Task: estimate the DFT-PBE result for Ga4SnSe7 (Pc).
Answer: formation energy -0.58 eV/atom

Measurements on BaWO4 (I41/a) find a bulk modulus of 57 GPa (scheelite, powder x-ray diffraction under pressure).
Q: What does revTPSS give for scheelite-type barium tungsten oxide (I41/a)?
A: The B_0 is 58 GPa.

Measurements on GeS2 (P21/c) find a = 6.695, b = 16.037, c = 11.423 Å (monoclinic layered, single crystal, 300 K, single-crystal X-ray diffraction, on the paper's own axes).
Task: estimate the MS2 result for β-germanium disulphide (P21/c).
Answer: unit cell dimension a 6.768 angstrom, lattice constant b 16.302 angstrom, lattice parameter c 12.547 angstrom and lattice parameter β 91.13 °

Experiment gives CsMnBr3 (P63/mmc) an ordered moment of 3.3 μB (for Mn, extrapolated to 0 K, by neutron scattering).
Task: estimate the AM05 result for caesium manganese bromide (CsMnBr3) (P63/mmc).
Answer: spin moment per Mn atom 4.32 μ_B

Experimentally, LaAl2 (Fd-3m) has a bulk modulus of 69 GPa.
Task: estimate the r2SCAN0 result for C15 lanthanum dialuminide.
Answer: B_0 72 GPa

In the lab, MnS (F-43m) shows an ordered moment of 5 μB (β, zinc blende, for Mn).
Q: What does r2SCAN+D4 give for beta-manganous sulfide (F-43m)?
A: The spin moment per Mn atom is 4.10 μ_B.

Task: estimate the an optimally tuned hybrid with spin-orbit coupling result for cubic rubidium hexabromostannate(IV) (geometry optimized at the r²SCAN+rVV10 level).
Answer: computed band gap 3.51 eV

In the lab, CuCl (F-43m) shows a bulk modulus of 39.3 GPa (sphalerite).
Q: What does SCAN give for zinc blende copper monochloride (F-43m)?
A: The B_0 is 55 GPa.

Task: estimate the DFT-PBE result for fergusonite samarium orthoniobate.
Answer: optical dielectric constant 4.69

Q: What does r2SCAN+D4 give for BaMnO3 (P63mc) (remark: the highest of several in any direction; with HSE06's ε∞)?
A: The zone-centre longitudinal optic mode frequency is 698 cm^-1.

Experimentally, KBH4 (Fm-3m) has a formation enthalpy of -227.4 kJ/mol (298 K).
Q: What does revPBE give for tetragonal potassium tetrahydridoborate?
A: The formation energy is -0.36 eV/atom.

Task: estimate the PBE+D3 result for K3Ta2AsSe11 (Cc).
Answer: computed band gap 1.12 eV